DFT results

Co2MnGe [Fm-3m] by HSE06+D3 → net magnetic moment μ 1.33 μB/atom; vs measured: saturation moment per atom 1.25 μB (polycrystal, 4.2 K, magnetisation at 70 kOe)
cubic Fe2MnGa [Fm-3m] by PBEsol → volume 11.1 Å^3/atom
cubic Sc2O3 [Ia-3], on the r2SCAN structure by an optimally tuned hybrid → theoretical Eg 6.45 eV; vs measured: band gap 6.0 eV (cubic)
SnNb2O6 [C2/c] by r2SCAN → theoretical direct band gap 2.01 eV